Computed values

GFN1-xTB (tight binding) predicts that ordered In0.25Al0.75As (space group P-4m2) (constrained to the GaAl3As4 lattice) has a lowest ω_opt(Γ) (< 0 if imaginary) of -42.00 cm-1.

GGA-PBE predicts that ordered Hf0.5Ti0.5Si0.5Ge0.5 (space group Pmmm) has a ΔHf of -0.44 eV atom⁻¹.

WC gives ordered NaTa0.5Nb0.5O3 (space group R-3) a theoretical min. direct gap of 2.318 eV.

PBE+D3(BJ) gives ordered W0.5Mo0.5Te2 (space group P2_1/m) (-2.4% axial strain in the [010] direction) an average volume per atom of 24.4 Å3/atom.

GGA-PBE predicts that Ta3W2Ru5 (space group P2/m) (biaxially strained by +2% in the (001) plane) (remark: doubtful) has a total energy per atom referenced to zero strain of 13.52 meV atom⁻¹.

GGA-PBE predicts that Zn2As2O7 (space group C2/m) (+2.4% biaxial strain in (010), no Poisson relaxation) has an average nearest-neighbour interatomic distance of 1.788 Å, a shortest center-to-vertex distance in the As coordination polyhedron of 1.717 Å and a d_max from As to its first coordination shell of 1.756 Å.

GGA-PBE gives SrFeCO2 (space group P4/mmm) (ISPIN = 1) a cell length a of 4.024 Å, a lattice constant c of 3.580 Å, a mass per unit volume of 5.370 g/cm³ and an average nearest-neighbour interatomic distance of 2.059 Å.

GLLB-SC predicts that PF5 (space group P6_3/mmc) has a theoretical min. direct gap of 12.78 eV.

BLYP predicts that Mg2ZnO3 (space group P-3m1) (remark: doubtful) has a reciprocal of the direction-averaged inverse hole effective mass of 1.764 m₀.

GGA-PBE gives LuScO3 (space group P2/m) a mass per unit volume of 7.397 g/cm³, an average nearest-neighbour interatomic distance of 2.130 Å, a cell length a of 5.721 Å, a lattice parameter b of 3.524 Å, a lattice constant c of 5.967 Å and a conventional unit cell angle β of 91.24 deg.

TPSS gives AlTaO4 (space group Cmc2_1) (+3% axial strain in the [001] direction) a theoretical min. direct gap of 3.776 eV.

When unstrained SnSe2 (1T layered hexagonal (trigonal), P-3m1) is measured, the band gap is 1.0 eV (optical absorption). revTPSS gives CdI2-type SnSe2 (+2% axial strain along [1-100] at fixed cross-section) a theoretical E_gap of 0.31 eV.

In the lab, unstrained AlN (P63mc) shows a volume of 10.43 Å³/atom (diffraction). r2SCAN+D3(BJ) predicts that AlN (biaxially strained by +0.5% in the (0001) plane) has an average volume per atom of 10.4 Å3/atom.

GGA-PBEsol predicts that Ti2TaN3 (space group Immm) has a mass per unit volume of 9.060 g/cm³, an average nearest-neighbour interatomic distance of 2.113 Å, a cell length a of 3.015 Å, a lattice parameter b of 4.270 Å, a lattice constant c of 9.073 Å and a mean distance d_avg of the 6 nearest atoms from the Ta site of 2.151 Å.

MACE-MPA-0 (machine-learned potential) gives InSi2TaO8 (space group I-4m2) a ΔHf of -2.63 eV atom⁻¹.

GGA-PBEsol predicts that a 2D sheet of CrMoO6 has a lowest ω_opt(Γ) (< 0 if imaginary) of 82.24 cm-1.